1. Cs2HfS3 (space group P21/m), -1.5% uniaxial strain along [001]: SevenNet-l3i5 (machine-learned potential) energy relative to the unstrained cell 0.737 meV/atom, uniaxial stress, positive in tension -0.509 GPa
2. TiVO4 (space group I-4m2, tetragonal): PET-OMat-S (machine-learned potential) (remark: without LO-TO splitting) highest zone-center phonon frequency 597 cm-1
3. Bi2SbCl (space group R-3m, rhombohedral): DFT (PBEsol) formation energy -0.12 eV/atom
4. Cs2CuInI6 (space group Fm-3m, cubic), at 4 GPa: MACE-MPA-0+D3(BJ) (machine-learned potential) (remark: without LO-TO splitting) highest zone-center phonon frequency 163 cm-1
5. InAlNSb (space group R3m, rhombohedral), -0.75% strain applied along the [1-100] axis: DFT (PBE) density of states within about 0.2 eV of the Fermi level 0.244 states/eV per atom, uniaxial stress, positive in tension -0.194 GPa
6. CdHgTe2 (space group P-4m2, tetragonal), +1% strain applied along the [100] axis: Stillinger-Weber (force field) volume 34.0 Å³/atom
7. Ga2AlAs3 (space group Imm2, orthorhombic), +1.6% strain along the [010] axis, no transverse cell relaxation: DFT (PBE) hole mass (harmonic mean over directions) 0.096 m_e, energy relative to the unstrained cell 2.164 meV/atom, uniaxial stress, positive in tension 1.891 GPa
8. TiSnSe4 (space group P3m1, trigonal): r²SCAN+rVV10 elastic constant C33 33.56 GPa, elastic constant C44 7.15 GPa, Poisson's ratio (Hill average) 0.261
9. HgZn3Se2Te2 (space group P3m1, trigonal), (0001) plane strained biaxially by +1.5%: Stillinger-Weber (force field) energy relative to the unstrained cell 3.898 meV/atom, mean in-plane stress, positive in tension 1.503 GPa
10. CoNiTe2 (space group P-3m1, trigonal), +2% strain applied along the [0001] axis: DFT (PBEsol) lowest optical phonon at the zone centre (negative if imaginary) 103.1 cm⁻¹
11. Cu6AlSi (space group Pmm2): DFT (PBEsol) density of states within about 0.2 eV of the Fermi level 0.264 states/eV per atom
12. CuInW2O8 (space group P2): MACE-MPA-0 (machine-learned potential) volume 12.3 Å³/atom; vs experimental value: CuInW2O8 (C2/c): volume = 11.68 Å³/atom (diffraction)
13. CeCo3Ag2 (space group P6/mmm, hexagonal): DFT (PBEsol) (remark: doubtful) density of states within about 0.2 eV of the Fermi level 1.236 states/eV per atom, spin polarisation near the Fermi level -65.29 %, largest spin moment on one atom 1.422 μB
14. CdZn5O6 (space group P3m1), +1% biaxial strain in the (0001) plane: DFT (PBE) (remark: doubtful: the gap is so narrow that the bands may be inverted) hole mass (harmonic mean over directions) 0.317 m_e
15. CdZn4Se5 (space group I-4m2, tetragonal), (100) plane strained biaxially by -3%: DFT (PBEsol) hole mass (harmonic mean over directions) 0.221 m_e, energy relative to the unstrained cell 15.33 meV/atom, mean in-plane stress, positive in tension -3.366 GPa
16. AuAlOSe (space group P4/nmm, tetragonal): DFT (PBEsol) volume 15.9 Å³/atom
17. Pb2ZnF6 (space group I4/mmm, tetragonal), at 7.5 GPa: r²SCAN+rVV10 hole mass (harmonic mean over directions) 1.150 m_e
18. Ba2GdRuO6 (space group C2/m, monoclinic): PBE+U largest spin moment on one atom 6.840 μB
19. Co4GeBi (space group P-6m2, hexagonal): SevenNet-0 (machine-learned potential) lowest optical phonon at the zone centre (negative if imaginary) -96.42 cm⁻¹
20. Ga3Al2N5 (space group R3m, rhombohedral), (0001) plane strained biaxially by +1.5%: r2SCAN meta-GGA mean electron effective mass 0.22 m_e
21. In3GaTe4 (space group I422, tetragonal), -1.6% strain applied along the [001] axis: MACE-MPA-0 (machine-learned potential) volume 32.4 Å³/atom
22. Hf3Si3N8 (space group Imm2, orthorhombic): PET-MAD-S 1.6 (machine-learned potential) volume 11.1 Å³/atom
23. VReS4, two-dimensional structure, at the lattice parameters of MoReS4: r2SCAN meta-GGA mean distance to the nearest neighbour 2.365 Å, height between the outermost atoms 2.995 Å, mean distance from the V site to its 6 nearest neighbours 2.361 Å
24. Mg4HgTe5 (space group Imm2, orthorhombic): DFT-LDA (remark: doubtful: the cell isn't fully relaxed; without LO-TO splitting) highest zone-center phonon frequency 275 cm-1